Q: What does DFT-HSE06 give for cubic Ag2O (Pn-3m)?
A: The computed electronic band gap is 1.23 eV.
When it is measured, the band gap is 1.2 eV (300 K).

Q: What does DFT-PBEsol give for Zn5Se3Te2 (Imm2, No. 44)?
A: The computed electronic band gap is 0.80 eV.

Q: What does DFT-PBEsol give for Cs2SiF6 (Fm-3m, No. 225) (uniaxial [111] strain of -2%)?
A: The computed electronic band gap is 7.22 eV.

Task: estimate the SCAN result for B2 CuZr.
Answer: computed electronic band gap 0.00 eV

Task: estimate the GFN1-xTB (tight binding) result for TiO2-II (Pbcn, No. 60) (+1% strain along [001], no Poisson relaxation).
Answer: computed electronic band gap 2.03 eV
Measurements on TiO2 (Pbcn) find an optical gap of 3.18 eV (nanostructure, roughly, taken as an indirect gap, at an unstated temperature, by EELS and diffuse reflectance, on a nanocrystalline powder).

Task: estimate the HSEsol result for rhombohedral Al4C3 (R-3m, No. 166) (uniaxial [1-100] strain of +2.4%).
Answer: computed electronic band gap 1.95 eV
When unstrained Al4C3 (R-3m) is measured, the band gap is 2.0 eV (approximate value).

Q: What does HSEsol give for the cadmium tin sulfide CdSn5S6 (Pm, No. 6) (ε_biax = -0.75% in the (010) plane)?
A: The computed electronic band gap is 0.97 eV.

Task: estimate the SCAN result for the scandium indium aluminum nitride ScInAl2N4 (Pm, No. 6) (ε_biax = +0.5% in the (100) plane).
Answer: computed electronic band gap 2.56 eV

Q: What does PBE0@PBE give for Zn2SeTe (R3m, No. 160) (uniaxial [0001] strain of -2%)?
A: The computed electronic band gap is 2.16 eV.
In experiments on unstrained ZnSe0.5Te0.5 (alloy, F-43m), the band gap is 2.3 eV.

Task: estimate the DFT (LDA) result for W4S5Se3 (Pm) (+0.5% biaxial strain in the (001) plane).
Answer: computed electronic band gap 0.80 eV

Task: estimate the rev-vdW-DF2 result for YGe2SbTe5 (P3m1).
Answer: computed electronic band gap 0.50 eV

Task: estimate the PW91 result for the Co-Au-Cu compound CoAuCu (P3m1, No. 156) (at p = 2.5 GPa).
Answer: computed electronic band gap 0.00 eV

Task: estimate the DFT-PBEsol result for the strontium manganese cobalt arsenide SrMnCoAs2 (I-4m2, No. 119) (ε_biax = -0.8% in the (001) plane) (remark: doubtful).
Answer: computed electronic band gap 0.00 eV

Task: estimate the DFT-PBE result for Ba2AuSbS4 (Pmmm, No. 47) (at p = 1.5 GPa) (remark: doubtful: it relaxed to a cell whose proportions differ from the given one's by over 8%).
Answer: computed electronic band gap 0.00 eV

Q: What does TPSS give for the Ir-Rh-Co compound IrRhCo2 (Cm, No. 8) (uniaxial [010] strain of +1%)?
A: The computed electronic band gap is 0.00 eV.

Task: estimate the HSEsol result for a 2D slab of indium telluride InTe.
Answer: computed electronic band gap 2.36 eV

Q: What does DFT-r2SCAN give for the lithium silver niobium oxide LiAgNb2O6 (R3, No. 146)?
A: The computed electronic band gap is 2.87 eV.

Task: estimate the HSE06@PBE result for MgO (P42/mnm).
Answer: computed electronic band gap 5.05 eV
As measured, MgO (Fm-3m) has a band gap of 7.77 eV (reflectance).

Q: What does HSE06@PBE give for the aluminum gallium oxide AlGaO3 (R3c, No. 161)?
A: The computed electronic band gap is 5.67 eV.
As measured, AlGaO3 (alloy, R-3c) has a band gap of 6.45 eV (film, XPS energy-loss onset).

Task: estimate the mBJ result for the tin oxide SnO2 (I4/m, No. 87).
Answer: computed electronic band gap 3.24 eV
As measured, SnO2 (tetragonal, P42/mnm) has a band gap of 3.6 eV.

Q: What does DFT-PBEsol give for the indium tin niobium oxide InSn2NbO6 (P4/mmm, No. 123)?
A: The computed electronic band gap is 1.12 eV.

Task: estimate the GW (G0W0 from LDA) result for HfPtS4 (P2/m).
Answer: computed electronic band gap 1.27 eV

Task: estimate the PBE0 result for the indium scandium nitride InScN2 (P3m1, No. 156) (ε_biax = +2% in the (0001) plane).
Answer: computed electronic band gap 3.02 eV

Task: estimate the DFT-HSE06 result for the tungsten molybdenum selenide WMoSe4 (P-6m2, No. 187) (ε_biax = +1.2% in the (0001) plane).
Answer: computed electronic band gap 1.21 eV
When Mo0.5W0.5Se2 (monolayer, P63/mmc) is measured, the optical gap is 1.57 eV (monolayer, 300 K, photoluminescence).